Computed values

Zn2SSe (space group P3m1) / DFT-PBE / volume per atom: 21.9 Å^3/atom
SiO2 (space group Pna2_1), -0.75% uniaxial strain parallel to [001] / PET-MAD-S 1.6 (machine-learned potential) / volume per atom: 14.6 Å^3/atom; vs expt.: unstrained SiO2 (P3121): volume 12.62 Å³/atom (diffraction)
Si3Ge3N8 (space group R3) / PET-OMat-S+D3(BJ) (machine-learned potential) / volume per atom: 10.5 Å^3/atom
GaSn (space group P6_3/mmc) / WC / volume per atom: 24.1 Å^3/atom
CuAu-I ordered GaInAs2 (space group P-4m2) / DFT-PBEsol / volume per atom: 25.4 Å^3/atom
Mn2Sb (space group P4/nmm) / PET-OMat-S (machine-learned potential) (remark: not the ground state) / volume per atom: 16.8 Å^3/atom; vs expt.: volume 18.17 Å³/atom (diffraction)
Si2GeSn (space group P3m1), -1.5% uniaxial strain parallel to [1-100] / PET-OMAD-S (machine-learned potential) / volume per atom: 23.7 Å^3/atom
Na2TeO4 (space group Fddd) / SevenNet-l3i5 (machine-learned potential) / volume per atom: 16.2 Å^3/atom; vs expt.: Na2TeO4 (Pbcn): volume 13.22 Å³/atom (diffraction)
MoSi (space group P213), -1.2% biaxial strain in the (110) plane / DFT-PBE / volume per atom: 14.3 Å^3/atom
rocksalt AgCl, -0.75% uniaxial strain parallel to [110] / PBEsol+D3 / volume per atom: 19.6 Å^3/atom; vs expt.: unstrained AgCl (Fm-3m): volume 21.33 Å³/atom (diffraction)
VNbO4 (space group Cmmm) / DFT-PBE / volume per atom: 11.2 Å^3/atom
AlBNAs (space group P-6m2) / DFT (LDA) / volume per atom: 14.8 Å^3/atom
In (space group I4/mmm) / PBE+D3(BJ) / volume per atom: 26.4 Å^3/atom; vs expt.: volume 26.02 Å³/atom (diffraction)
InCu7O4 (space group P2/m), (100) biaxial strain, ε = +1.5% / MACE-MPA-0 (machine-learned potential) / volume per atom: 14.4 Å^3/atom
Sr2TaSnO6 (space group P4/mmm), external pressure of 1.5 GPa / DFT-PBE / volume per atom: 14.1 Å^3/atom
YScFe4 (space group F-43m) / DFT-PBEsol / volume per atom: 14.2 Å^3/atom
VNiP2S6 (space group C2) / rVV10 / volume per atom: 19.3 Å^3/atom
CoAg (space group Cmmm) / MACE-MPA-0 (machine-learned potential) / volume per atom: 14.8 Å^3/atom
ScNi2 (space group Fd-3m) / SevenNet-0 (machine-learned potential) / volume per atom: 13.7 Å^3/atom; vs expt.: volume 13.72 Å³/atom (diffraction)
M-YTaO4 (space group C2/c) / SevenNet-l3i5 (machine-learned potential) / volume per atom: 12.6 Å^3/atom; vs expt.: YTaO4 (P2/c): volume 12.25 Å³/atom (diffraction)
SnGe3Se4 (space group C2/m) / PET-MAD-S 1.6 (machine-learned potential) / volume per atom: 23.8 Å^3/atom
Ta2S5 (space group Pmm2) / MACE-MPA-0 (machine-learned potential) / volume per atom: 22.6 Å^3/atom
Cu2GaAlO4 (space group P2/m) / MACE-MPA-0 (machine-learned potential) / volume per atom: 10.9 Å^3/atom
SrPbRu2O6 (space group Pmn2_1) / DFT-PBE / volume per atom: 12.5 Å^3/atom
Mg3ZnO4 (space group Pm-3m) / DFT-PBEsol / volume per atom: 9.4 Å^3/atom
RuO2 (space group P42/mnm), +1.2% biaxial strain in the (001) plane / MACE-MPA-0 (machine-learned potential) / volume per atom: 11.1 Å^3/atom; vs expt.: unstrained RuO2 (P42/mnm): volume 10.45 Å³/atom (diffraction)
Ba2ZrSnSe6 (space group P4/mmm) / MACE-MPA-0 (machine-learned potential) / volume per atom: 30.4 Å^3/atom
RuCoPdSi6 (space group Imm2) / DFT-PBE / volume per atom: 14.5 Å^3/atom
dhcp Al (space group P6_3/mmc) / MACE-MPA-0 (machine-learned potential) / volume per atom: 16.5 Å^3/atom; vs expt.: Al (Fm-3m): volume 16.60 Å³/atom (diffraction)
CuGaBr4 (space group C2/m), +1% uniaxial strain parallel to [010] / PBE+D3(BJ) / volume per atom: 24.8 Å^3/atom
trirutile Li2CrF6 (space group P4_2/mnm) / PBE+U / volume per atom: 10.9 Å^3/atom; vs expt.: Li2CrF6 (P21/c): volume 10.38 Å³/atom (diffraction)
CuBiH4 (space group Cmmm), at 2 GPa / r2SCAN+D3(BJ)-ATM / volume per atom: 10.8 Å^3/atom